{"formula": "CaTi2O4", "sg": "Cmcm", "case": "+1.6% uniaxial strain along [010], other dimensions held", "xc": "PBEsol+U", "calculated band gap [eV]": 0.00}
{"formula": "CuInSe2", "sg": "P-4m2", "xc": "vdW-DF2", "calculated band gap [eV]": 0.00, "experiment": "CuInSe2 (I-42d): band gap 1.05 eV (optical absorption)"}
{"formula": "PtPdF8", "sg": "C2", "case": "+0.5% uniaxial strain along [100]", "xc": "HSE06@PBE", "remark": "doubtful: the step to a band edge, which was taken from another method's bands, may not hold here", "calculated band gap [eV]": 2.24}
{"formula": "orthorhombic AlB2N3", "sg": "Fmm2", "xc": "HSE06@PBE", "calculated band gap [eV]": 4.13}
{"formula": "monoclinic Co3ZnF8", "sg": "P2/m", "case": "+3% uniaxial deformation along [010]", "xc": "HSE03", "remark": "doubtful: the cells may be in different spin or electronic states, so their differences needn't come from the stated change", "calculated band gap [eV]": 4.28}
{"formula": "Ta2O5", "sg": "I4/mmm", "xc": "revTPSS", "calculated band gap [eV]": 1.71, "experiment": "Ta2O5 (phase not stated): band gap 3.9 eV"}
{"formula": "FeNiTe2", "sg": "P-3m1", "case": "-1.2% biaxial strain in the (11-20) plane", "xc": "PBEsol", "calculated band gap [eV]": 0.00}
{"formula": "tetragonal TiV4Si3", "sg": "I4/mcm", "case": "ε_biax = -1.5% in the (001) plane", "xc": "r²SCAN", "calculated band gap [eV]": 0.00}